Relaxed structures from a DFT study of B on Se's site in As2Se3 (C2/m)

They can include metastable forms and reference structures, such as a clean host or a free molecule. Learned potentials proposed many of the starting structures, and made any amorphous part.

A periodic cell (As20BSe29, charge +1), relaxed in r2SCAN+rVV10:
50
Lattice="-0.8078 0 9.4708 6.8407 -9.333 0.0162 6.8407 9.333 0.0162" pbc="T T T"
Se 5.142 -1.813 0.224
Se 11.807 0.037 0.231
Se 5.017 -5.545 0.32
Se 5.172 1.865 0.253
Se 5.05 5.61 0.32
As 9.517 -3.79 1.313
As 2.654 -1.78 1.317
As 9.474 -0.065 1.291
As 2.726 1.941 1.255
As 9.508 3.709 1.407
Se 7.193 7.51 2.64
Se 7.165 -7.434 2.683
Se 7.106 -3.728 2.717
Se 7.097 -0.02 2.735
Se 7.117 3.733 2.766
Se 10.316 -1.844 3.136
Se 3.498 3.799 3.116
Se 3.493 -3.731 3.153
Se 10.281 1.867 3.153
As 8.137 -5.555 4.088
As 8.113 -1.884 4.065
As 8.071 1.864 4.113
As 8.149 5.576 4.132
As 0.702 0.028 4.178
As 4.407 1.088 4.717
B 2.594 0.015 5.016
As 4.761 -5.636 5.345
As 5.005 -2.026 5.343
As 11.684 0.015 5.421
As 5.04 5.623 5.483
Se 2.643 -1.744 6.056
Se 2.545 1.776 6.11
Se 9.576 -3.752 6.198
Se 9.366 3.809 6.211
Se 9.363 0.011 6.337
Se 5.782 -0.006 6.452
Se 5.725 -7.433 6.759
Se 5.822 -3.835 6.78
Se 5.824 7.583 6.811
Se 5.932 3.916 6.937
As 10.119 -1.832 8.1
As 10.055 1.828 8.144
As 3.462 0.028 8.225
As 3.774 3.823 8.175
As 3.452 -3.744 8.328
Se 7.817 -1.89 9.131
Se 1.077 0.044 9.092
Se 7.781 1.898 9.199
Se 7.877 -5.706 9.274
Se 7.875 5.804 9.33

A periodic cell (As20BSe29, atomic moments summing to 0.6 μB), relaxed in r2SCAN+rVV10 with forces of up to 0.12 eV/Å left:
50
Lattice="-0.8078 0 9.4708 6.8407 -9.333 0.0162 6.8407 9.333 0.0162" pbc="T T T"
Se 4.986 -5.503 0.303
Se 5.044 -1.854 0.289
Se 4.989 1.82 0.31
Se 4.957 5.533 0.347
Se 11.565 -0.017 0.439
As 9.247 0.02 1.22
As 9.477 -3.876 1.396
As 2.721 -1.647 1.392
As 9.513 3.877 1.371
As 2.634 1.58 1.454
Se 7.043 -7.547 2.608
B 3.141 -0.034 2.762
Se 7.168 7.527 2.765
Se 7.152 -3.745 2.901
Se 7.194 3.759 2.937
Se 3.523 -3.679 3.071
Se 10.444 1.906 3.141
Se 3.411 3.601 3.108
Se 10.4 -1.924 3.179
Se 5.053 0.01 3.25
As 7.946 -5.831 3.992
As 8.142 5.726 4.082
As 1.597 -0.113 4.199
As 8.393 -2.21 4.398
As 8.467 2.159 4.402
As 5.216 -1.536 5.224
As 11.797 -0.028 5.393
As 5.003 2.027 5.421
As 4.921 5.634 5.391
As 5.042 -5.627 5.458
Se 2.877 -1.734 5.824
Se 2.702 1.855 6.146
Se 9.397 3.71 6.139
Se 9.346 -3.766 6.152
Se 9.532 -0.011 6.275
Se 5.841 -7.562 6.803
Se 5.964 0.233 6.794
Se 5.832 7.438 6.767
Se 5.887 -4.005 6.909
Se 5.838 3.945 6.883
As 3.352 0.062 8.066
As 10.104 1.829 8.131
As 10.094 -1.915 8.223
As 3.371 -3.71 8.322
As 3.241 3.691 8.344
Se 1.034 -0.053 9.039
Se 7.803 -1.881 9.122
Se 7.819 1.868 9.094
Se 7.802 -5.556 9.176
Se 7.844 5.561 9.167

A periodic cell (As20BSe29, charge +3), relaxed in r2SCAN+rVV10 with forces of up to 0.12 eV/Å left:
50
Lattice="-0.8078 0 9.4708 6.8407 -9.333 0.0162 6.8407 9.333 0.0162" pbc="T T T"
Se 11.892 0.029 0.297
Se 5.2 2.043 0.293
Se 5.083 5.703 0.283
Se 4.975 -5.564 0.36
Se 4.84 -1.807 0.433
As 2.492 -1.653 0.648
As 2.85 1.992 1.333
As 9.569 -3.689 1.391
As 9.488 -0.063 1.401
As 9.531 3.691 1.436
Se 7.219 -7.547 2.599
B 1.971 -1.715 2.598
Se 7.141 -3.786 2.742
Se 7.151 -0.047 2.745
Se 6.823 7.376 2.894
Se 7.066 3.707 2.995
Se 10.298 -1.856 3.248
Se 10.31 1.957 3.202
Se 3.499 3.661 3.213
Se 3.113 -3.26 3.323
As 1.278 -0.173 3.886
As 8.075 -5.712 4.064
As 8.077 -1.945 4.164
As 8.1 1.76 4.173
As 7.985 5.337 4.563
As 4.907 -5.507 5.374
As 11.651 0.082 5.433
As 4.993 -1.787 5.5
As 5.066 1.921 5.489
As 4.842 5.698 5.459
Se 9.416 3.862 6.202
Se 9.451 -3.723 6.278
Se 2.745 -1.727 6.346
Se 9.426 0.075 6.298
Se 2.794 1.885 6.265
Se 5.787 -7.326 6.744
Se 5.869 -3.706 6.838
Se 5.745 7.569 6.831
Se 5.936 0.047 6.947
Se 5.89 3.82 6.866
As 3.471 0.189 8.05
As 3.342 -3.7 8.105
As 10.19 -1.841 8.161
As 3.502 3.805 8.222
As 10.199 1.83 8.341
Se 0.996 0.237 8.863
Se 7.791 5.677 9.022
Se 7.942 -5.661 9.302
Se 7.828 -1.889 9.304
Se 7.843 1.921 9.322

A periodic cell (As20BSe29, charge +2, atomic moments summing to 0.6 μB), relaxed in r2SCAN+rVV10 with forces of up to 0.11 eV/Å left:
50
Lattice="-0.8078 0 9.4708 6.8407 -9.333 0.0162 6.8407 9.333 0.0162" pbc="T T T"
Se 11.889 -0.004 0.342
Se 5.069 1.857 0.303
Se 5.044 5.616 0.304
Se 5.083 -5.651 0.384
Se 4.981 -1.93 0.38
As 2.566 -2.074 1.203
As 9.61 -3.537 1.323
As 9.499 0.027 1.316
As 2.99 2.374 1.335
As 9.615 3.665 1.433
B 1.709 0.832 1.594
Se 7.076 -7.585 2.732
Se 7.096 0.006 2.707
Se 7.11 3.719 2.746
Se 7.03 7.371 2.733
Se 7.154 -3.753 2.975
Se 10.328 -1.876 3.191
Se 3.444 -3.712 3.274
Se 10.281 1.849 3.26
Se 3.725 3.801 3.395
As 1.608 -0.079 3.479
As 8.087 -1.791 4.122
As 8.033 1.85 4.117
As 8.043 5.579 4.137
As 8.326 -5.412 4.397
As 4.86 5.427 5.32
As 4.853 -5.631 5.411
As 11.727 -0.034 5.488
As 4.853 1.729 5.537
As 4.862 -1.895 5.568
Se 9.413 -3.801 6.219
Se 9.487 -0.003 6.335
Se 2.621 -1.926 6.388
Se 2.593 1.812 6.351
Se 9.467 3.722 6.354
Se 5.834 -7.459 6.777
Se 5.843 -3.784 6.845
Se 5.825 3.636 6.757
Se 5.781 7.48 6.883
Se 5.724 -0.066 7.082
As 3.312 3.7 8.029
As 3.384 -3.81 8.171
As 10.369 -1.776 8.245
As 10.248 1.896 8.189
As 3.315 -0.128 8.29
Se 7.868 -5.645 9.104
Se 7.905 1.89 9.229
Se 7.857 5.491 9.168
Se 7.858 -1.849 9.269
Se 0.717 -0.155 9.311

A periodic cell (As20BSe29, charge +1), relaxed in r2SCAN+rVV10:
50
Lattice="-0.8078 0 9.4708 6.8407 -9.333 0.0162 6.8407 9.333 0.0162" pbc="T T T"
Se 11.894 0.003 0.234
Se 4.982 5.551 0.176
Se 5.039 -5.61 0.311
Se 5.131 1.975 0.473
Se 5.245 -1.959 0.636
As 2.766 -1.962 1.336
As 9.526 0.02 1.327
As 9.508 3.721 1.266
As 9.31 -3.739 1.356
As 2.717 1.862 1.362
Se 7.055 7.42 2.491
Se 7.063 -3.625 2.64
Se 7.03 3.771 2.643
Se 7.072 -7.537 2.708
Se 7.108 0.107 2.678
Se 3.411 -3.664 3.103
Se 3.407 -0.012 3.107
Se 3.447 3.701 3.135
Se 10.294 -1.848 3.208
Se 10.274 1.983 3.285
As 7.946 5.645 3.934
As 8.007 -1.841 3.981
As 1.164 -0.057 3.974
As 8.025 1.92 4.077
As 8.175 -5.844 4.277
As 11.563 -0.06 5.307
As 4.817 5.448 5.395
As 5.045 -5.488 5.513
As 4.507 1.565 5.557
As 5.441 -1.786 5.775
Se 2.175 1.909 6.043
Se 3.078 -1.594 6.107
Se 9.39 -3.777 6.272
Se 9.4 0.039 6.296
Se 9.599 3.926 6.302
Se 5.798 -7.5 6.725
Se 5.739 7.419 6.686
B 4.444 -0.218 6.782
Se 5.624 3.521 6.781
Se 6.028 -3.793 7.098
As 10.209 1.815 8.112
As 3.189 3.881 8.115
As 3.424 -3.834 8.194
As 10.196 -1.863 8.188
As 3.851 -0.05 8.74
Se 1.496 0.033 8.83
Se 7.863 1.861 9.137
Se 7.916 5.561 9.105
Se 7.728 -5.547 9.249
Se 7.827 -1.753 9.203

A periodic cell (As20BSe29, atomic moments summing to 0.7 μB), relaxed in r2SCAN+rVV10 with forces of up to 0.15 eV/Å left:
50
Lattice="-0.8078 0 9.4708 6.8407 -9.333 0.0162 6.8407 9.333 0.0162" pbc="T T T"
Se 4.988 5.664 0.154
Se 4.933 -5.664 0.293
Se 11.757 0.012 0.255
Se 5.264 -2.181 0.533
Se 5.19 2.353 0.601
As 2.857 -1.948 1.253
As 9.41 0.005 1.285
As 2.856 1.915 1.341
As 9.436 3.724 1.285
As 9.292 -3.751 1.384
Se 7.134 7.485 2.557
Se 7.092 -3.697 2.686
Se 7.004 0.098 2.694
Se 7.108 -7.539 2.789
Se 6.991 3.876 2.764
Se 3.461 -3.716 3.049
Se 10.228 -1.791 3.162
Se 3.548 -0.008 3.174
Se 10.19 1.966 3.159
Se 3.451 3.756 3.223
As 7.978 -1.843 3.995
As 1.258 -0.046 4.012
As 8.054 5.721 4.01
As 7.974 1.926 4.08
As 8.176 -5.848 4.351
As 11.591 -0.027 5.355
As 4.792 5.456 5.399
As 4.976 -5.554 5.49
As 4.492 1.434 5.475
As 5.325 -1.936 5.619
Se 2.233 1.887 6.092
Se 2.976 -1.716 6.156
Se 9.357 0.067 6.202
Se 9.522 3.858 6.243
Se 9.385 -3.754 6.269
B 4.439 -0.376 6.691
Se 5.703 7.505 6.739
Se 5.75 -7.515 6.797
Se 5.632 3.602 6.766
Se 5.978 -3.857 7.018
As 10.079 1.817 8.11
As 3.383 -3.832 8.167
As 10.115 -1.865 8.154
As 3.322 3.866 8.183
As 4.247 -0.048 8.733
Se 1.857 0.092 8.845
Se 7.738 1.874 9.096
Se 7.902 5.676 9.079
Se 7.739 -1.821 9.174
Se 7.779 -5.605 9.286

A periodic cell (As20BSe29, charge +3), relaxed in r2SCAN+rVV10 with forces of up to 0.19 eV/Å left:
50
Lattice="-0.8078 0 9.4708 6.8407 -9.333 0.0162 6.8407 9.333 0.0162" pbc="T T T"
Se 5.145 -5.584 0.182
Se 11.972 -0.053 0.26
Se 5.009 5.559 0.308
Se 5.21 -1.804 0.355
Se 5.037 2.024 0.558
As 9.615 3.676 1.142
As 9.482 -3.694 1.285
As 2.706 -1.876 1.345
As 9.602 -0.044 1.321
As 2.591 2.043 1.44
Se 7.018 -7.416 2.678
Se 7.044 -3.624 2.689
Se 7.209 0.079 2.703
Se 7.204 7.399 2.655
Se 7.222 3.817 2.814
Se 3.383 0.107 3.119
Se 3.335 3.774 3.128
Se 10.333 -1.908 3.213
Se 3.638 -3.748 3.337
Se 10.399 1.855 3.316
As 7.924 -5.503 4.041
As 1.181 0.06 4.032
As 8.114 -1.794 4.076
As 8.152 1.889 4.132
As 8.104 5.624 4.164
As 4.913 -2.272 4.937
As 4.797 -5.82 5.292
As 11.703 -0.166 5.364
As 4.934 5.404 5.5
As 4.761 1.66 5.576
Se 2.944 -1.546 6.148
Se 2.43 1.838 6.201
Se 9.492 -3.808 6.281
Se 9.495 -0.058 6.322
Se 9.456 3.733 6.341
Se 5.868 -3.826 6.549
Se 5.795 -7.594 6.739
B 3.639 0.286 6.742
Se 5.837 7.34 6.79
Se 5.744 3.539 6.958
As 3.501 -3.821 8.051
As 10.303 1.745 8.124
As 10.24 -1.866 8.171
As 3.262 3.853 8.19
As 3.534 0.119 8.781
Se 7.754 -5.482 9.182
Se 7.869 -1.771 9.175
Se 1.159 -0.078 9.165
Se 7.912 1.863 9.203
Se 7.974 5.566 9.155

A periodic cell (As20BSe29, charge +2, atomic moments summing to 0.7 μB), relaxed in r2SCAN+rVV10 with forces of up to 0.19 eV/Å left:
50
Lattice="-0.8078 0 9.4708 6.8407 -9.333 0.0162 6.8407 9.333 0.0162" pbc="T T T"
Se 5.089 -5.71 0.203
Se 11.81 -0.051 0.273
Se 4.91 5.643 0.273
Se 5.089 2.242 0.534
Se 5.282 -2.196 0.583
As 9.526 3.659 1.19
As 9.386 -3.719 1.276
As 2.896 -1.891 1.317
As 9.46 -0.048 1.315
As 2.7 1.988 1.373
Se 7.082 -7.5 2.684
Se 7.095 0.081 2.732
Se 7.197 7.427 2.694
Se 7.003 -3.753 2.758
Se 7.203 3.888 2.828
Se 10.246 -1.9 3.123
Se 3.501 0.093 3.131
Se 3.362 3.8 3.08
Se 10.335 1.838 3.213
Se 3.613 -3.764 3.425
As 1.252 0.02 4.02
As 7.992 -5.619 4.092
As 8.048 -1.828 4.064
As 8.128 1.887 4.125
As 8.059 5.693 4.209
As 4.967 -2.304 4.954
As 4.77 -5.821 5.354
As 11.638 -0.133 5.388
As 4.809 1.766 5.481
As 4.893 5.482 5.465
Se 9.435 -3.779 6.204
Se 3.1 -1.483 6.241
Se 9.383 -0.048 6.224
Se 2.49 1.881 6.188
Se 9.419 3.736 6.344
Se 5.903 -3.921 6.549
B 3.794 0.4 6.718
Se 5.729 -7.631 6.808
Se 5.743 7.399 6.824
Se 5.754 3.648 6.9
As 10.174 1.777 8.11
As 3.54 -3.821 8.2
As 10.094 -1.836 8.157
As 3.24 3.879 8.158
As 3.952 0.162 8.769
Se 7.755 -5.579 9.142
Se 7.729 -1.78 9.142
Se 1.565 -0.104 9.05
Se 8.016 5.607 9.144
Se 7.789 1.916 9.2

A periodic cell (As20BSe29, charge +3), relaxed in r2SCAN+rVV10 with forces of up to 0.17 eV/Å left:
50
Lattice="-0.8078 0 9.4708 6.8407 -9.333 0.0162 6.8407 9.333 0.0162" pbc="T T T"
Se 5.095 -5.669 0.323
Se 5.044 -1.961 0.344
Se 11.898 -0.016 0.322
Se 5.057 5.651 0.349
Se 5.126 1.818 0.475
As 2.673 -2.047 1.243
As 9.591 -3.564 1.344
As 3.004 2.326 1.252
As 9.52 0.036 1.386
B 1.661 0.858 1.544
As 9.601 3.675 1.451
Se 6.885 -7.561 2.51
Se 7.024 -3.704 2.733
Se 7.029 7.393 2.702
Se 7.142 -0.011 2.8
Se 7.159 3.727 2.796
Se 3.471 -3.662 3.299
Se 10.32 -1.968 3.265
Se 10.334 1.841 3.3
Se 3.312 3.556 3.286
As 1.486 -0.016 3.427
As 7.812 -5.61 3.963
As 8.089 -1.846 4.161
As 8.103 1.867 4.185
As 8.072 5.609 4.152
As 4.825 -5.629 5.415
As 11.675 -0.037 5.436
As 5.028 5.57 5.483
As 4.918 -1.857 5.595
As 4.991 1.782 5.625
Se 9.561 -3.891 6.277
Se 9.445 -0.086 6.293
Se 9.44 3.741 6.322
Se 2.662 -1.846 6.4
Se 2.738 1.827 6.399
Se 5.768 -7.492 6.791
Se 5.847 -3.784 6.847
Se 5.934 3.711 6.904
Se 5.825 7.448 6.866
Se 5.82 -0.043 7.104
As 3.408 3.804 8.047
As 3.409 -3.773 8.165
As 10.273 -1.829 8.236
As 10.257 1.884 8.233
As 3.348 -0.07 8.257
Se 7.912 -5.62 9.108
Se 7.885 5.52 9.232
Se 7.862 -1.848 9.264
Se 0.759 -0.124 9.257
Se 7.872 1.877 9.331

A periodic cell (As20BSe29, charge -1), relaxed in r2SCAN+rVV10:
50
Lattice="-0.8078 0 9.4708 6.8407 -9.333 0.0162 6.8407 9.333 0.0162" pbc="T T T"
Se 5.098 1.825 0.149
Se 5.069 5.635 0.239
Se 4.854 -5.474 0.337
Se 11.829 0.1 0.264
Se 5.03 -1.756 0.716
As 2.596 2.009 1.177
As 9.623 -3.754 1.251
As 9.514 0.039 1.315
As 9.238 3.765 1.262
As 2.879 -1.594 2.16
Se 7.193 -7.431 2.661
Se 7.144 -3.723 2.678
Se 7.092 0.027 2.711
Se 7.012 3.729 2.777
Se 7.08 7.469 2.902
Se 3.408 -3.826 3.11
Se 10.226 1.921 3.106
Se 10.333 -1.789 3.156
Se 3.524 3.8 3.175
As 8.107 -1.849 4.015
As 8.161 -5.512 4.065
B 2.98 -0.483 4.078
As 8.047 1.892 4.105
As 0.963 0.111 4.261
As 8.081 5.623 4.264
As 4.326 1.063 4.707
As 5.16 -2.163 5.262
As 4.974 5.641 5.388
As 4.935 -5.626 5.497
As 11.75 0.065 5.468
Se 2.729 -1.805 5.684
Se 9.533 -3.703 6.202
Se 9.504 3.827 6.209
Se 5.768 -0.118 6.338
Se 9.455 0.045 6.265
Se 2.606 1.785 6.263
Se 5.8 3.807 6.707
Se 5.876 7.552 6.775
Se 5.807 -7.459 6.91
Se 5.943 -3.82 6.853
As 3.59 3.639 7.82
As 10.055 1.875 8.121
As 10.217 -1.88 8.185
As 3.323 -0.052 8.421
As 3.205 -3.538 8.599
Se 7.886 -1.905 9.134
Se 7.741 1.821 9.095
Se 7.826 -5.588 9.203
Se 1.026 0.082 9.264
Se 7.752 5.71 9.274

A periodic cell (As20BSe29, charge -3), relaxed in r2SCAN+rVV10 with forces of up to 0.12 eV/Å left:
50
Lattice="-0.8078 0 9.4708 6.8407 -9.333 0.0162 6.8407 9.333 0.0162" pbc="T T T"
Se 5.212 -1.904 0.095
Se 4.99 -5.518 0.293
Se 5.194 1.656 0.299
Se 4.991 5.531 0.422
Se 11.853 0.075 0.564
As 9.428 -3.855 1.08
As 2.682 -1.891 1.168
As 9.451 3.802 1.239
As 9.594 -0.012 1.486
As 2.994 1.388 1.662
Se 6.969 -3.74 2.667
Se 7.136 -7.384 2.781
Se 6.942 -0.017 2.785
Se 7.042 3.743 2.77
Se 7.275 7.485 2.835
Se 10.177 1.815 3.238
Se 3.538 -3.825 3.256
Se 10.151 -1.843 3.252
Se 3.429 3.914 3.411
B 3.257 0.268 3.539
As 7.936 -5.559 4.111
As 7.899 -1.907 4.057
As 7.942 1.917 4.112
As 8.202 5.653 4.227
As 1.302 0.043 4.275
As 4.369 -1.316 4.462
As 4.21 1.814 4.662
As 4.91 -5.673 5.444
As 11.826 -0.05 5.549
As 5.153 5.579 5.602
Se 2.551 -1.835 5.985
Se 2.438 1.954 6.295
Se 9.485 3.615 6.265
Se 9.674 -3.673 6.42
Se 9.528 -0.062 6.413
Se 5.603 -0.01 6.457
Se 5.761 -3.853 6.77
Se 5.974 3.809 6.846
Se 5.855 -7.531 6.868
Se 5.974 7.586 6.982
As 3.711 -0.027 7.938
As 3.649 -3.747 8.03
As 10.257 -1.936 8.234
As 10.164 1.812 8.222
As 3.47 3.64 8.159
Se 7.946 -5.667 9.091
Se 7.899 -1.906 9.1
Se 7.853 1.895 9.145
Se 7.755 5.681 9.262
Se 1.005 0.018 9.458

A periodic cell (As20BSe29, charge -1), relaxed in r2SCAN+rVV10:
50
Lattice="-0.8078 0 9.4708 6.8407 -9.333 0.0162 6.8407 9.333 0.0162" pbc="T T T"
Se 5.174 1.842 0.233
Se 5.001 -5.534 0.289
Se 5.135 -1.746 0.307
Se 11.806 0.036 0.251
Se 5.034 5.566 0.255
As 9.465 -3.866 1.203
As 9.479 -0.05 1.332
As 2.844 1.566 1.331
As 9.44 3.777 1.329
As 2.911 -1.269 1.513
Se 7.216 -7.501 2.656
Se 7.118 -3.782 2.684
Se 7.142 3.816 2.74
Se 7.249 7.561 2.677
Se 7.11 -0.001 2.788
Se 3.51 3.728 3.098
Se 3.559 -3.675 3.175
Se 10.321 -1.843 3.161
Se 10.304 1.855 3.202
As 8.16 -5.596 4.034
As 8.139 -1.904 4.06
As 8.124 1.925 4.131
As 8.189 5.668 4.09
As 0.664 0.037 4.253
As 4.36 1.093 4.753
B 2.564 0.012 5.077
As 4.733 -5.603 5.313
As 4.99 -2.077 5.319
As 11.646 0.015 5.406
As 4.997 5.555 5.424
Se 2.638 -1.758 6.08
Se 9.531 -3.742 6.205
Se 2.529 1.774 6.182
Se 9.35 3.796 6.228
Se 9.332 0.013 6.342
Se 5.757 -0.024 6.491
Se 5.87 -3.847 6.714
Se 5.699 -7.437 6.751
Se 5.871 3.866 6.81
Se 5.785 7.565 6.782
As 10.127 -1.826 8.094
As 10.074 1.856 8.136
As 3.582 0.023 8.196
As 3.591 3.807 8.155
As 3.291 -3.73 8.403
Se 7.879 -5.59 9.143
Se 1.094 -0.023 9.102
Se 7.82 -1.853 9.151
Se 7.785 1.891 9.213
Se 7.875 5.641 9.318

A periodic cell (As20BSe29, charge -2, atomic moments summing to 0.6 μB), relaxed in r2SCAN+rVV10 with forces of up to 0.12 eV/Å left:
50
Lattice="-0.8078 0 9.4708 6.8407 -9.333 0.0162 6.8407 9.333 0.0162" pbc="T T T"
Se 4.961 -5.545 0.332
Se 11.933 0.066 0.28
Se 5.055 5.458 0.263
Se 5.02 1.801 0.397
Se 4.989 -1.811 0.456
As 9.462 -3.934 1.128
As 9.347 3.673 1.311
As 2.492 -1.594 1.644
As 9.212 -0.385 1.637
As 2.572 1.665 1.574
Se 7.068 -3.703 2.476
Se 7.085 -7.336 2.708
Se 7.031 7.43 2.665
B 3.036 0.046 2.905
Se 7.162 3.657 2.86
Se 3.42 3.741 3.042
Se 3.42 -3.656 3.091
Se 10.325 -1.99 3.128
Se 10.392 1.854 3.239
Se 4.978 0.016 3.264
As 8.001 -1.723 3.57
As 7.999 -5.527 3.957
As 8.027 5.743 4.058
As 1.734 0.088 4.528
As 8.425 2.206 4.474
As 5.035 -1.969 5.293
As 5.271 1.582 5.256
As 4.904 -5.574 5.363
As 11.85 0.026 5.406
As 5.099 5.573 5.56
Se 2.908 1.825 5.822
Se 2.667 -1.795 5.925
Se 9.366 3.819 6.135
Se 9.624 -3.737 6.26
Se 9.584 -0.057 6.279
Se 5.888 -7.395 6.695
Se 6.002 -0.227 6.748
Se 5.823 -3.863 6.827
Se 5.973 7.564 6.829
Se 6.021 3.888 6.954
As 3.414 3.817 8.117
As 10.294 -1.754 8.222
As 10.094 1.761 8.295
As 3.377 0.018 8.44
As 3.229 -3.708 8.481
Se 7.845 -5.545 8.957
Se 7.897 -1.846 9.132
Se 0.971 0.036 9.183
Se 7.812 1.807 9.175
Se 7.771 5.521 9.233

A periodic cell (As20BSe29, charge +2, atomic moments summing to 0.6 μB), relaxed in r2SCAN+rVV10:
50
Lattice="-0.8078 0 9.4708 6.8407 -9.333 0.0162 6.8407 9.333 0.0162" pbc="T T T"
Se 5.042 -5.566 0.338
Se 5.087 -1.866 0.27
Se 5.021 1.854 0.283
Se 11.552 -0.008 0.441
Se 4.98 5.58 0.352
As 2.73 -1.728 1.243
As 9.233 0.014 1.189
As 2.689 1.629 1.308
As 9.515 -3.834 1.407
As 9.612 3.836 1.457
Se 7.127 -7.579 2.647
B 3.12 0.011 2.715
Se 7.165 7.526 2.691
Se 7.134 -3.848 2.917
Se 7.198 3.833 2.932
Se 3.534 -3.625 3.118
Se 3.473 3.596 3.108
Se 10.336 -1.908 3.155
Se 4.96 -0.085 3.172
Se 10.418 1.923 3.153
As 1.439 -0.044 3.995
As 8.076 -5.802 4.062
As 8.152 5.76 4.114
As 8.352 -2.243 4.406
As 8.423 2.224 4.418
As 4.984 -5.636 5.433
As 5.098 -1.713 5.352
As 11.734 -0.017 5.399
As 4.982 1.954 5.43
As 4.902 5.645 5.352
Se 2.814 -1.77 6.034
Se 9.348 -3.767 6.158
Se 2.695 1.844 6.198
Se 9.391 3.754 6.169
Se 9.479 0.01 6.294
Se 5.816 -7.527 6.784
Se 5.912 0.121 6.831
Se 5.811 3.92 6.813
Se 5.808 7.448 6.768
Se 5.854 -3.958 6.908
As 3.396 0.037 7.984
As 10.116 -1.897 8.214
As 10.099 1.843 8.164
As 3.504 -3.716 8.297
As 3.309 3.697 8.317
Se 1.04 -0.023 9.023
Se 7.803 -1.926 9.148
Se 7.809 1.938 9.119
Se 7.855 -5.632 9.205
Se 7.939 5.73 9.296

A periodic cell (As20BSe29, charge -3), relaxed in r2SCAN+rVV10 with forces of up to 0.19 eV/Å left:
50
Lattice="-0.8078 0 9.4708 6.8407 -9.333 0.0162 6.8407 9.333 0.0162" pbc="T T T"
Se 4.938 -5.547 0.337
Se 11.945 0.058 0.261
Se 5.052 5.451 0.261
Se 4.995 1.804 0.423
Se 4.956 -1.796 0.469
As 9.461 -3.949 1.133
As 9.342 3.701 1.325
As 2.526 -1.591 1.636
As 9.261 -0.381 1.625
As 2.608 1.68 1.581
Se 7.059 -3.688 2.444
Se 6.992 7.461 2.701
Se 7.043 -7.33 2.757
B 3.066 0.049 2.872
Se 7.156 3.644 2.886
Se 3.403 -3.634 3.083
Se 3.417 3.718 3.061
Se 10.323 -2.005 3.161
Se 5.012 -0.023 3.319
Se 10.412 1.865 3.254
As 7.992 -1.69 3.531
As 7.96 -5.521 3.949
As 8.002 5.785 4.049
As 1.743 0.089 4.468
As 8.43 2.209 4.475
As 5.031 -1.976 5.265
As 5.264 1.575 5.253
As 4.942 -5.556 5.401
As 11.844 0.029 5.394
As 5.127 5.558 5.549
Se 2.904 1.807 5.832
Se 2.676 -1.784 5.902
Se 9.371 3.835 6.137
Se 9.65 -3.755 6.253
Se 9.578 -0.07 6.275
Se 5.875 -7.407 6.702
Se 6.01 -0.258 6.729
Se 5.957 7.567 6.812
Se 5.86 -3.899 6.914
Se 6.04 3.915 6.995
As 3.403 3.793 8.131
As 10.3 -1.779 8.203
As 10.08 1.75 8.297
As 3.319 0.036 8.391
As 3.226 -3.699 8.493
Se 7.828 -5.545 8.956
Se 7.92 -1.85 9.131
Se 0.997 0.047 9.067
Se 7.807 1.791 9.2
Se 7.76 5.52 9.238

A periodic cell (As40BSe59, charge +2, atomic moments summing to 0.7 μB), relaxed in r2SCAN+rVV10:
100
Lattice="-13.6814 0 -0.0324 -6.0329 9.333 -9.487 -6.0329 -9.333 -9.487" pbc="T T T"
Se -13.953 -0.087 -18.654
As -16.335 -0.04 -17.717
B -24.099 0.845 -17.48
Se -11.96 1.702 -16.411
Se -11.886 -1.97 -16.325
Se -18.782 -0.013 -16.288
Se -15.533 -1.871 -15.799
Se -15.515 1.815 -15.803
As -10.534 -0.041 -15.544
As -10.844 -3.728 -14.901
As -17.785 -1.868 -14.931
As -17.755 1.845 -14.912
As -10.605 4.022 -14.548
As -14.091 -3.707 -13.657
As -14.121 3.682 -13.679
As -14.103 -0.01 -13.647
As -20.886 -1.86 -13.499
As -20.911 1.743 -13.497
Se -9.581 5.574 -12.818
Se -16.321 -3.708 -12.651
Se -16.322 -0.004 -12.651
Se -16.337 3.698 -12.684
Se -9.476 -5.595 -12.607
Se -9.448 -1.877 -12.558
Se -9.478 1.763 -12.59
Se -13.126 -5.586 -12.312
Se -13.095 1.844 -12.292
Se -19.96 3.674 -12.277
Se -13.129 5.549 -12.29
Se -19.895 -3.741 -12.236
Se -13.095 -1.858 -12.246
Se -19.893 -0.049 -12.065
As -15.549 -5.488 -10.977
As -15.517 1.859 -10.851
As -15.514 5.519 -10.894
As -8.74 -7.433 -10.815
As -8.72 -3.709 -10.755
As -15.466 -1.79 -10.82
As -8.707 -0.045 -10.715
As -8.763 3.619 -10.741
As -8.661 7.496 -10.73
Se -17.873 -5.586 -9.899
Se -17.882 5.533 -9.878
Se -11.087 -7.467 -9.834
Se -11.04 -3.741 -9.8
Se -17.853 -1.856 -9.799
Se -11.055 -0.021 -9.755
Se -17.862 1.901 -9.837
Se -11.084 3.691 -9.788
Se -11.117 7.433 -9.8
Se -14.717 7.456 -9.277
Se -14.673 -7.535 -9.233
Se -14.646 -3.699 -9.21
Se -14.65 0.035 -9.182
Se -14.638 3.747 -9.213
Se -7.87 5.594 -9.17
Se -7.849 -5.667 -9.122
Se -7.836 -1.899 -9.082
Se -7.852 1.911 -9.132
As -17.103 7.31 -8.388
As -16.753 -6.955 -8.228
As -10.177 -5.636 -8.179
As -16.937 -3.531 -8.197
As -17.004 0.078 -8.221
As -16.942 3.702 -8.169
As -10.224 5.616 -8.198
As -10.19 -1.89 -8.147
As -10.224 1.851 -8.133
Se -12.676 -5.61 -6.782
Se -5.782 0.062 -6.777
Se -12.635 1.863 -6.753
Se -5.771 3.739 -6.787
Se -12.689 5.577 -6.789
Se -12.644 -1.884 -6.74
Se -5.71 -3.677 -6.56
Se -16.185 -1.813 -6.391
Se -16.222 1.872 -6.353
Se -9.413 -3.769 -6.303
Se -9.419 -0.012 -6.295
Se -9.416 3.735 -6.287
Se -16.239 5.619 -6.301
Se -16.03 -5.508 -6.101
As -11.657 -3.753 -5.382
As -4.743 -1.73 -5.361
As -11.658 -0.013 -5.363
As -4.794 1.907 -5.39
As -11.658 3.735 -5.377
As -14.939 -3.896 -4.23
As -8.127 -1.897 -4.163
As -8.154 1.877 -4.19
As -14.895 3.73 -4.108
As -14.846 -0.023 -4.033
Se -10.347 -1.918 -3.24
Se -3.441 0.018 -3.187
Se -10.349 1.912 -3.222
Se -7.22 -0.011 -2.684
Se -13.903 1.902 -2.695
Se -13.953 -1.84 -2.646
As -9.529 -0.051 -1.35
Se -12.127 -0.145 -0.263
